Mg6AlS8 (Fm-3m); r2SCAN meta-GGA; unscreened Drude plasma energy: 1.95 eV; lowest plasmon energy: 1.26 eV; width of the transparency window above the plasmon: 4.17 eV; solar absorptivity of the opaque material: 79 %; luminous transmittance T_lum for a 10 nm thin film: 95 %; mean imaginary part of the interband dielectric function from 800 to 2500 nm: 3.3
LaPdZn11 (C2/m); r2SCAN meta-GGA; unscreened Drude plasma energy: 4.92 eV; lowest of the three principal unscreened plasma energies: 4.21 eV; lowest plasmon energy: 12.31 eV; Q_LSP (−ε′/ε″) at 633 nm: 0.38; solar absorptivity of the opaque material: 29 %; luminous transmittance T_lum for a 10 nm thin film: 17 %
La2YNi4Ga2 (C2/m); r2SCAN meta-GGA; unscreened Drude plasma energy: 2.95 eV; lowest of the three principal unscreened plasma energies: 2.32 eV; lowest plasmon energy: 12.89 eV; Q_LSP (−ε′/ε″) at 633 nm: 0.08; solar absorptivity of the opaque material: 40 %; luminous transmittance T_lum for a 10 nm thin film: 24 %
CaAl (Cmcm); r2SCAN meta-GGA; unscreened Drude plasma energy: 4.01 eV; lowest of the three principal unscreened plasma energies: 3.11 eV; lowest plasmon energy: 11.70 eV; Q_LSP (−ε′/ε″) at 633 nm: 0.35; solar absorptivity of the opaque material: 40 %; luminous transmittance T_lum for a 10 nm thin film: 32 %
Cu3AuZn2 (C2/c); r2SCAN meta-GGA; unscreened Drude plasma energy: 7.58 eV; lowest of the three principal unscreened plasma energies: 7.40 eV; lowest plasmon energy: 12.72 eV; Q_LSP (−ε′/ε″) at 633 nm: 2.0; solar absorptivity of the opaque material: 21 %; luminous transmittance T_lum for a 10 nm thin film: 42 %
ScRh4Zn3 (R-3m); r2SCAN meta-GGA; unscreened Drude plasma energy: 5.38 eV; lowest of the three principal unscreened plasma energies: 5.22 eV; solar absorptivity of the opaque material: 41 %; luminous transmittance T_lum for a 10 nm thin film: 29 %; width of the hyperbolic region: 0.00 eV; mean imaginary part of the interband dielectric function from 800 to 2500 nm: 24
HfN (P63/mmc); r2SCAN meta-GGA; unscreened Drude plasma energy: 5.41 eV; lowest of the three principal unscreened plasma energies: 3.73 eV; lowest plasmon energy: 14.63 eV; onset of interband transitions: 2.24 eV; solar absorptivity of the opaque material: 51 %; luminous transmittance T_lum for a 10 nm thin film: 62 % [experimental value: HfN (Fm-3m): plasma energy 8.01 eV (film, 295 K, Drude-Lorentz fit to published optical spectra)]
Sc3Ag8 (C2/m); r2SCAN meta-GGA; unscreened Drude plasma energy: 3.65 eV; lowest of the three principal unscreened plasma energies: 2.54 eV; lowest plasmon energy: 9.71 eV; Q_LSP (−ε′/ε″) at 633 nm: 0.17; solar absorptivity of the opaque material: 42 %; luminous transmittance T_lum for a 10 nm thin film: 32 %
Mg4RhPd2 (Cmmm); r2SCAN meta-GGA; unscreened Drude plasma energy: 4.98 eV; lowest of the three principal unscreened plasma energies: 4.67 eV; Q_LSP (−ε′/ε″) at 633 nm: 0.80; solar absorptivity of the opaque material: 31 %; luminous transmittance T_lum for a 10 nm thin film: 34 %; width of the hyperbolic region: 0.00 eV
Y3NiPd2 (P4/mmm); r2SCAN meta-GGA; unscreened Drude plasma energy: 5.98 eV; lowest plasmon energy: 11.41 eV; Q_LSP (−ε′/ε″) at 633 nm: 0.51; solar absorptivity of the opaque material: 40 %; luminous transmittance T_lum for a 10 nm thin film: 45 %; width of the hyperbolic region: 0.00 eV
La2Ir4Ge3P (P-4m2); r2SCAN meta-GGA; unscreened Drude plasma energy: 3.31 eV; lowest of the three principal unscreened plasma energies: 1.65 eV; lowest plasmon energy: 16.53 eV; solar absorptivity of the opaque material: 47 %; luminous transmittance T_lum for a 10 nm thin film: 33 %; width of the hyperbolic region: 0.00 eV
Y2RhAgAl4 (Amm2); r2SCAN meta-GGA; unscreened Drude plasma energy: 3.58 eV; lowest of the three principal unscreened plasma energies: 2.56 eV; lowest plasmon energy: 14.23 eV; Q_LSP (−ε′/ε″) at 633 nm: 0.17; solar absorptivity of the opaque material: 44 %; luminous transmittance T_lum for a 10 nm thin film: 27 %
Sm2RuGe2 (C2/m); r2SCAN meta-GGA; unscreened Drude plasma energy: 2.03 eV; lowest of the three principal unscreened plasma energies: 1.79 eV; lowest plasmon energy: 15.80 eV; solar absorptivity of the opaque material: 52 %; luminous transmittance T_lum for a 10 nm thin film: 30 %; width of the hyperbolic region: 0.00 eV
Ni2P (Pnma); r2SCAN meta-GGA; unscreened Drude plasma energy: 4.00 eV; lowest of the three principal unscreened plasma energies: 3.66 eV; lowest plasmon energy: 21.30 eV; Q_LSP (−ε′/ε″) at 633 nm: 0.03; solar absorptivity of the opaque material: 45 %; luminous transmittance T_lum for a 10 nm thin film: 29 %
ErPtGa (Pnma); r2SCAN meta-GGA; unscreened Drude plasma energy: 4.33 eV; lowest of the three principal unscreened plasma energies: 3.50 eV; lowest plasmon energy: 14.69 eV; Q_LSP (−ε′/ε″) at 633 nm: 0.13; solar absorptivity of the opaque material: 41 %; luminous transmittance T_lum for a 10 nm thin film: 36 %
WMo2PtN (P4/mmm); r2SCAN meta-GGA; unscreened Drude plasma energy: 5.70 eV; lowest of the three principal unscreened plasma energies: 5.52 eV; lowest plasmon energy: 12.07 eV; Q_LSP (−ε′/ε″) at 633 nm: 0.14; solar absorptivity of the opaque material: 33 %; luminous transmittance T_lum for a 10 nm thin film: 19 %